{"compound": "chalcopyrite MgSiP2", "space_group": "I-42d", "system": "on the r2SCAN structure", "method": "r2SCANh", "theoretical band gap [eV]": 2.09, "experimental value": "band gap 2.34 eV (chalcopyrite, UV-vis-NIR transmittance)"}
{"compound": "Ca2AlTaO6", "space_group": "P21/c", "method": "PBE0", "theoretical band gap [eV]": 6.69}
{"compound": "BiTeCl", "space_group": "No. 186", "system": "at the r2SCAN+rVV10 geometry", "method": "PBE0", "theoretical band gap [eV]": 2.42, "experimental value": "band gap 0.77 eV (an absorption edge that doping may raise slightly, at 5 K, by infrared transmission, on thin flakes)"}
{"compound": "NbFeSb", "space_group": "F-43m", "method": "HSE06+D3", "theoretical band gap [eV]": 1.26, "experimental value": "band gap 0.51 eV (at an unstated temperature, from high-temperature transport measurements)"}